InLiGeF6 in No. 149 by LC-ωPBE (remark: without LO-TO splitting) -> highest zone-center phonon 622 cm-1
RhTa3 in No. 225 by MACE-MPA-0 (machine-learned potential) -> formation energy -0.20 eV/atom
RaRbF6 in No. 200, -2% uniaxial strain along [001] by PBEsol (remark: without LO-TO splitting) -> highest zone-center phonon 328 cm-1
ordered Zn0.75Cd0.25S0.25Se0.75 in No. 160 by SevenNet-l3i5 (machine-learned potential) -> formation energy -0.44 eV/atom
InFeMn2 in No. 123 by HSE06 -> theoretical band gap 0.00 eV
Al2In2N3Sb in No. 6, +3% biaxial strain in the (100) plane, other dimensions held by r2SCAN -> mean distance to the nearest neighbour 2.067 Å, shortest distance from N to its first shell of neighbours 1.864 Å, longest distance from N to its first shell of neighbours 2.058 Å
ordered Hf0.5Zr0.5ZnCuAl in No. 115 by HSE06 (remark: doubtful: it includes the strain energy of another functional's geometry) -> formation energy -0.23 eV/atom
tiemannite (HgSe) by PET-MAD-S 1.6+D3(BJ) (machine-learned potential) -> volume 29.3 Å³/atom [measured: volume = 28.07 Å³/atom (diffraction)]
Ag4V in No. 69 by r2SCAN -> volume 16.4 Å³/atom
SnGeSi4 in P3m1 by PBEsol -> density of states within about 0.4 eV of the Fermi level 0.103 states/eV per atom
SiC in No. 44 by PBEsol -> lattice constant a 3.085 Å, lattice constant b 9.347 Å, lattice constant c 4.501 Å, density 3.078 g/cm³, mean distance to the nearest neighbour 1.753 Å, shortest distance from Si to its first shell of neighbours 1.901 Å [measured: SiC (6H, P63mc): density = 3.21 g/cm³]
Cu3AsS4 in No. 215, +1% biaxial strain in the (111) plane by optB86b-vdW -> density of states within about 0.2 eV of the Fermi level 0.335 states/eV per atom
PdSrO3 in No. 63 by TASK (remark: doubtful) -> hole mass (harmonic mean over directions) 2.114 m_e
Sc2CF2 in No. 164 by v2-sregTM -> theoretical band gap 1.03 eV
ordered Sr1.5Ca0.5Li in No. 123, on the lattice of Sr3CaZn2 by WC -> density of states within about 0.2 eV of the Fermi level 1.003 states/eV per atom
AlGaSrSe4 in No. 125 by PBEsol -> hole mass (harmonic mean over directions) 0.690 m_e, shear modulus (Hill average) 20.66 GPa, Young's modulus (Hill average) 51.44 GPa, elastic constant C11 53.26 GPa, elastic constant C12 20.38 GPa
Al3NiCo2 in No. 12, -3% biaxial strain in the (001) plane by BEEF-vdW -> volume 11.9 Å³/atom
Cu2Mg2Sr3As4 in No. 164 by PBEsol -> volume 22.9 Å³/atom
ZnSc2GeO6 in No. 146, +3.6% shear strain between [11-20] and [1-100] by PBEsol -> static dielectric constant 19.3
K3RbF4 in Cmmm by LDA (remark: doubtful) -> hole mass (harmonic mean over directions) 2.911 m_e
CsIBr2 in No. 166 by HSE06 -> bulk modulus 8 GPa
CuWTi in No. 129 by PBEsol -> resistivity at 300 K 13.1 μΩ cm
Pd5PtGe3 in Amm2 by PET-OMat-S (machine-learned potential) -> shear modulus (Hill average) 36.32 GPa, Young's modulus (Hill average) 100.9 GPa, highest zone-centre vibration of the computed cell 230.4 cm⁻¹, energy of mixing from Pt2Ge and Pd2Ge in the P-62m structure -17.70 meV/atom, Poisson's ratio (Hill average) 0.389, longitudinal speed of sound in a polycrystal 4.220 km/s
La2NiCuC in P4/mmm by PBEsol -> formation energy -0.16 eV/atom